Calculated properties

DFT (PBE) gives InYAl2N4 (Pmm2) a calculated minimum direct band gap of 0.499 eV. DFT (PBEsol) gives Cu6MoS8Sn (Pm, monoclinic) a cell volume per atom of 18.4 A^3/atom. r2SCAN+D3(BJ) gives Mo3S6Se2W (Cm, monoclinic) (under 6 GPa pressure) (remark: doubtful) an electron effective mass m* of 0.49 mₑ. LAK gives ZrMn4Al8 (I4/mmm) (at 4 GPa) a DOS within ~0.4 eV of EF of 0.468 states/eV per atom. PBE+D3(BJ) predicts that NbSe4W (P-6m2, hexagonal) (remark: without LO-TO splitting) has an ω_max(Γ) of 315 cm^-1. r2SCAN meta-GGA predicts that Ge9Sn (Imm2, orthorhombic) has a cell volume per atom of 24.0 A^3/atom. DFT (PBE) gives FeMnNi6 (P4/mmm, tetragonal) (ε_[001] = -0.8%, uniaxial) a cell volume per atom of 11.2 A^3/atom. In experiments on unstrained Ca3WO6 (P21/c), the band gap is 3.6 eV (powder, diffuse reflectance). r2SCAN meta-GGA predicts that tricalcium tungstate (R-3, rhombohedral) (biaxial ε∥ = -2%, (0001) plane) has a calculated energy band gap of 3.84 eV. DFT-LDA gives a 2D sheet of AsINi2 (remark: doubtful) an electron work function of 5.38 eV. r2SCAN meta-GGA predicts that Pb2Sn4SSe5 (Cm) (remark: doubtful: the gap is so narrow that the bands may be inverted) has a directional harmonic mean hole mass ⟨1/mh*⟩⁻¹ of 0.127 mₑ. PBE0@PBE predicts that W4S5Se3 (P3m1) has a calculated energy band gap of 1.84 eV. rev-vdW-DF2 predicts that rock-salt GeS (Fm-3m) has a polycrystalline shear modulus in the Voigt-Reuss-Hill approximation of 50.45 GPa, an E_VRH of 120.6 GPa, a total-energy difference E − E_Pnma of 44.77 meV atom⁻¹, a polycrystalline Poisson's ratio ν (Hill average) of 0.196, a longitudinal sound speed in the polycrystalline material of 5.511 km s⁻¹ and a transverse elastic wave velocity in the polycrystal of 3.390 km s⁻¹. PET-OMat-S (machine-learned potential) gives Zr3ZnN (Cmcm) a formation energy of -0.94 eV/atom. SevenNet-l3i5 (machine-learned potential) gives CoIn2Sn (P3m1, trigonal) (remark: without LO-TO splitting) an ω_max(Γ) of 226 cm^-1. r2SCAN meta-GGA gives LaNi2O6Y (Pmc21, orthorhombic) a net spin moment of 0.20 Bohr magnetons per atom. r2SCAN meta-GGA predicts that MgAg3 (Pm-3m) (on the lattice of MgPd3) has an average nearest-neighbor distance of 2.781 angstrom and a ⟨dNN⟩ (Ag site, 12-fold coordination) of 2.781 angstrom. DFT (PBEsol) predicts that In4N3P (P3m1) has a lattice constant a of 3.661 angstrom, a lattice parameter c of 12.15 angstrom, a ρ of 6.267 g cm⁻³ and an average nearest-neighbor distance of 2.204 angstrom. DFT-LDA gives BBi2Ga (P3m1, trigonal) a cell volume per atom of 24.8 A^3/atom. r2SCAN meta-GGA predicts that GaIn3O6 (R3) has a ρ of 7.082 g cm⁻³, an average nearest-neighbor distance of 2.050 angstrom, a lattice constant a of 5.391 angstrom, a lattice parameter c of 14.26 angstrom and a ⟨dNN⟩ (In site, 6-fold coordination) of 2.194 angstrom. DFT (PBE) predicts that Ba2ZrRuO6 (C2/m) has a formation energy of -2.41 eV/atom. Experimentally, Ag3Sb (Pmmn) has a volume of 19.03 Å³/atom (diffraction). DFT (PBEsol) gives Ag3Sb (Pmmn) a cell volume per atom of 18.6 A^3/atom. r2SCAN+D3(BJ) gives Cd2S3SeZn2 (Pm, monoclinic) (remark: doubtful: it includes the strain energy of another functional's geometry) a formation energy of -0.84 eV/atom. In the lab, CuSe2O5 (C2/c) shows a = 12.387, b = 4.87, c = 7.992 Å (X-ray structure refinement, on the paper's own axes). r2SCAN+D3(BJ) predicts that copper diselenite (C2/c, monoclinic) (biaxial ε∥ = +0.75%, (010) plane) (remark: not the ground state) has a lattice constant a of 12.35 angstrom, a length of lattice vector b of 4.877 angstrom, a lattice parameter c of 7.853 angstrom, a ρ of 4.580 g cm⁻³, an average nearest-neighbor distance of 1.732 angstrom and a shortest Se–neighbor distance in the first coordination shell of 1.676 angstrom. In experiments on Al0.5In0.5N (alloy, wurtzite, P63mc), the optical gap is 2.56 eV (film, sputtered on sapphire, degenerate n-type 10^20-10^21 cm-3, Burstein-Moss shifted). DFT (PBE) gives AlInN2 (P3m1, trigonal) a calculated minimum direct band gap of 0.347 eV.